| Formula | Space group | System | Theory | Remark | Result | measured |
|---|---|---|---|---|---|---|
| La2RuSi | R3m | neutral Ru interstitial, 28-atom cell, from the pure elements | rev-vdW-DF2 | doubtful: it includes the strain energy of another functional's geometry | formation enthalpy -0.07 eV | - |
| ordered Cd0.2Hg0.8Te | I-4m2, no. 119 | (100)-oriented surface, 6.9-Å-thick slab | r2SCAN | - | E_surf 0.20 J m⁻² | - |
| AuScY2 | Imm2, no. 44 | (100)-oriented surface, 3.6-Å-thick slab | SCAN+rVV10 | - | calculated VBM–CBM gap 0.00 eV | - |
| Ir3Cr | Pmmn, no. 59 | (001)-oriented surface, 9.3-Å-thick slab | TM | doubtful: it includes the strain energy of another functional's geometry | E_surf 3.52 J m⁻² | - |
| MoPtNi2 | I4/mmm | (100) surface, 9.3 Å film | r2SCAN | - | density of states within about 0.2 eV of the Fermi energy 0.893 states/eV per atom | - |
| V2TaTiO6 | R3, no. 146 | neutral lithium interstitial (Li_{i}), 40-atom host supercell, chemical potentials taken from the elemental phases | LDA | doubtful: it includes the strain energy of another functional's geometry | formation enthalpy -0.97 eV | - |
| MgH2OCl2 | Pnma, no. 62 | (100)-oriented surface, 13.2-Å-thick slab | r2SCAN | - | IP 7.62 eV | - |
| Sn3AgNi3 | Cm, no. 8 | - | PET-OMat-S (machine-learned potential) | - | lowest zone-center optical phonon frequency (negative if imaginary) 69.52 cm-1 | - |
| double perovskite OsFeCa2O6 | - | (010)-oriented surface, 8.3-Å-thick slab | PBEsol | doubtful | work function φ 4.65 eV | - |
| Ag2RhF8 | C2/m, no. 12 | (001)-oriented surface, 8.7-Å-thick slab | HSE06 | - | largest on-site spin moment 0.713 μB | - |
| PtKF6 | R-3m, no. 166 | (11-20)-oriented surface, 3.8-Å-thick slab | HSE06 | doubtful: the cells may be in different spin or electronic states, so their differences needn't come from the stated change | density of states within about 0.2 eV of the Fermi energy 0.508 states/eV per atom | - |
| Co3Ti4 | P63/m, no. 176 | - | SevenNet-0 (machine-learned potential) | - | B0 125 GPa | - |
| TiAgCuAl | P4mm | neutral Al-on-Ag antisite, 32-atom cell, from the pure elements | MACE-MPA-0 (machine-learned potential) | - | formation enthalpy -0.62 eV | - |
| Sn4CoMn | - | (100) surface slab, approximately 10 Å thick, with In on the outermost Sn sites | r2SCAN | doubtful | work function φ 3.90 eV | - |
| B2 AlNi | Pm-3m, no. 221 | vanadium replacing nickel, sublattice concentration 1/16 | vdW-DF | - | density of states within about 0.4 eV of the Fermi energy 0.544 states/eV per atom | - |
| Cu2CoCrO4 | C2/m | N substituting for O (next to 3 Co and 1 Cu), 1 in 16 | r2SCAN | - | largest on-site spin moment 2.514 μB | - |
| MoFeO4Cl | P4/nmm, no. 129 | nanosheet, 1L nanosheet | HSE06 | not the ground state | IP 9.17 eV | - |
| RhCr5 | P4/mmm, no. 123 | (101)-oriented surface, 10.8-Å-thick slab | PBEsol | doubtful | mean nearest-neighbour (NN) spacing 2.384 Å; film thickness (nucleus to nucleus) 9.782 Å; shortest interatomic distance d_min 2.149 Å | - |
| stibnite Sb2S3 | - | - | r2SCAN+D3(BJ) | - | a 11.44 Å; b 3.834 Å; unit cell dimension c 11.16 Å; density 4.610 g/cm^3; mean nearest-neighbour (NN) spacing 2.506 Å; average layer-to-layer distance 5.718 Å | a = 11.282, b = 3.83, c = 11.225 Å (diffraction, on the paper's own axes), density 4.6 g/cm³ (293 K) |
| AlZn3ScO6 | R3m, no. 160 | - | TM | - | calculated max. energy gap near EF 1.991 eV; calculated energy gap between occupied and unoccupied states 1.991 eV | - |
| TaZr2Se5Te | P1, no. 1 | neutral native tantalum interstitial (Ta_{i}), 36-atom host supercell, chemical potentials taken from the elemental phases | TM | doubtful: it includes the strain energy of another functional's geometry | formation enthalpy 0.25 eV | - |
| Ag3TeSe4 | Pmn21, no. 31 | - | r2SCAN | - | mean atomic volume 28.0 Å^3/atom | - |
| TaFr2Cl6 | Fm-3m, no. 225 | (111)-oriented surface, 18.0-Å-thick slab | r2SCAN | - | work function φ 3.12 eV | - |
| ordered Cd0.5Hg0.5S | P-4m2, no. 115 | (100)-oriented surface, 6.2-Å-thick slab | HSE06 | - | IP 6.22 eV | - |